DFT results

Q: What does MACE-MPA-0 (machine-learned potential) give for GaAlN2 (Pmc21) (-3% biaxial strain in the (001) plane)?
A: The volume is 11 Å³ per atom.

Q: What does PBEsol+D3(BJ) give for SnLiCsBr4Cl2 (#5)?
A: The volume is 33 Å³ per atom.

Task: estimate the HSE12s result for PbSiC (P-3m1).
Answer: volume 21 Å³ per atom

Q: What does r2SCAN+rVV10 give for trigonal Se?
A: The volume is 27 Å³ per atom.
Measurements on it find a volume of 27.10 Å³/atom (diffraction).